1. Al1 Bi2 In1 in P3m1: SevenNet-l3i5 (machine-learned potential) V/N 37.1 A^3/atom
2. Hf2 Nb1 O8 Zr1 in P-4m2, +0.75% strain applied along the [110] axis: r²SCAN E_strain 0.757 meV atom⁻¹, uniaxial normal stress (compression negative) 3.150 GPa
3. Co1 Fe3 Ni1 in R3m: PBEsol E_form 0.07 eV atom⁻¹
4. Ge3 S4 Sn1 in Pm: optB88-vdW calculated minimum direct band gap 0.416 eV [experiment: Ge0.75Sn0.25S (Pnma): smallest direct gap 1.43 eV (nanostructure, diffuse reflectance)]
5. Li1 Sb1 Se2 in I4_1/amd, biaxially strained by +1.5% in the (100) plane: r²SCAN V/N 23.5 A^3/atom
6. O8 Si3 Sn1 in P2/m, +1.6% biaxial strain in (001), no Poisson relaxation: PBEsol calculated minimum direct band gap 2.618 eV
7. Nb1 Si4 Ta3 in Pmmm: PET-OMat-S (machine-learned potential) (remark: without LO-TO splitting) highest phonon wavenumber at q = 0 (without LO–TO splitting) 388 1/cm
8. LaVO3 in Pm-3m: TPSS (remark: not the ground state; doubtful) maximum spin magnetic moment on a single atom 1.653 μB [experiment: LaVO3 (phase not stated): ordered moment 1.3 μB (for V, C-type antiferromagnetic phase, approximate)]
9. Lu2 S4 Zn1, 2D sheet: PBEsol (remark: doubtful: the smearing may have much effect on the result) EA 6.00 eV
10. rutile TiO2 in P4_2/mnm, biaxially strained by +1.5% in the (001) plane: PBE a 4.716 Å, cell length c 2.940 Å, density 4.058 g/cm3, average nearest-neighbor distance 1.957 Å, distance from oxygen to the closest atom in its first coordination shell 1.957 Å, longest O bond length in the first coordination shell 2.042 Å [experiment: unstrained TiO2 (rutile, P42/mnm): a = 4.592 Å (ceramic, XRD), density 4260 kg/m³ (298 K)]
11. Br1 Cs1 Ge1 I2 in Fmmm: PBE V/N 40.8 A^3/atom
12. Mo1 S2 Te2 W1, 2D sheet: r²SCAN calculated energy gap 1.36 eV